Calculated properties

## AlCuNi (Cm)
PBE results
volume per atom: 12 Å³ per atom

## SnP (P-3m1)
MACE-MPA-0 (machine-learned potential) results
remark: doubtful: it relaxed to a cell whose proportions differ from the given one's by over 8%
volume per atom: 25 Å³ per atom

## TiSnO4 (P21/c)
PBEsol results
volume per atom: 10 Å³ per atom

## AlGa3Sb4 (P-43m)
PBE results
volume per atom: 30 Å³ per atom

## O4SiSn (C222_1)
PBEsol results
volume per atom: 16 Å³ per atom

## scandium aluminate (ScAlO3) (R-3c)
RPBE results
volume per atom: 10 Å³ per atom
lab value: ScAlO3 (Pnma): volume = 9.30 Å³/atom (293 K, diffraction)

## Ge3Sn (P3m1)
PBEsol results
volume per atom: 26 Å³ per atom

## Co3MnNi2Pt2 (C2/m)
SevenNet-0 (machine-learned potential) results
volume per atom: 12 Å³ per atom